Experiment gives NiNb2O6 (Pbcn) a volume of 11.16 Å³/atom (diffraction). At the PET-OMat-S (machine-learned potential) level, nickel niobate (NiNb2O6) (space group P-1) shows an atomic volume of 13.0 Å³ per atom.
At the r²SCAN level, In3As2Sb (space group Cm) (Cm ordering, 50% unlike pairs) shows an E_rel (reference: Cm ordering, 44% unlike pairs) of -4.494 meV atom⁻¹.
At the PET-MAD-S 1.6 (machine-learned potential) level, a two-dimensional (2D) nanosheet of Sb2TaNbTe8 shows an enthalpy of formation of -0.14 eV per atom.
At the GGA-PBEsol level, ordered W0.5Mo0.5 (space group Pmmm) (ε_biax = -1.5% in the (100) plane) shows an atomic volume of 15.2 Å³ per atom.
According to PBE+U, GdPt4P6 (space group C2/c) has an enthalpy of formation of -0.83 eV per atom.
According to MACE-MPA-0 (machine-learned potential), CoIn2Ni (space group P4/mmm) has a lowest zone-center optical phonon frequency (negative if imaginary) of 79.18 1/cm.
According to GW (G0W0@PBEsol), ordered Sn0.125Si0.875 (space group P-43m) has a calculated lowest direct band-gap energy E_dir of 0.618 eV.
Experimentally, RuSe2 (Pa-3) has a band gap of 0.9 eV. At the HSE level, RuSe2 (space group Pa-3) shows a calculated band gap Eg of 1.11 eV.
At the r²SCAN+D3(BJ) level, Bi3V3N8 (space group Pm) shows a calculated lowest direct band-gap energy E_dir of 0.911 eV.
According to r²SCAN, Na5H7Se4O18 (space group P-1) (+2.4% equibiaxial strain in (010), other strain components zero) has a strain energy Es of 2.439 meV atom⁻¹ and an average in-plane stress (tensile positive) of 1.712 GPa.
At the GGA-PBE level, Cu4OS (space group P-43m) (+2% [111] uniaxial strain, lateral dimensions fixed) shows a strain energy Es of 0.608 meV atom⁻¹.
At the GGA-PBEsol level, K2CoTiO4 (space group Pmm2) (under an applied pressure of 8 GPa) (remark: doubtful) shows a total magnetic moment per atom of 0.03 μ_B/atom.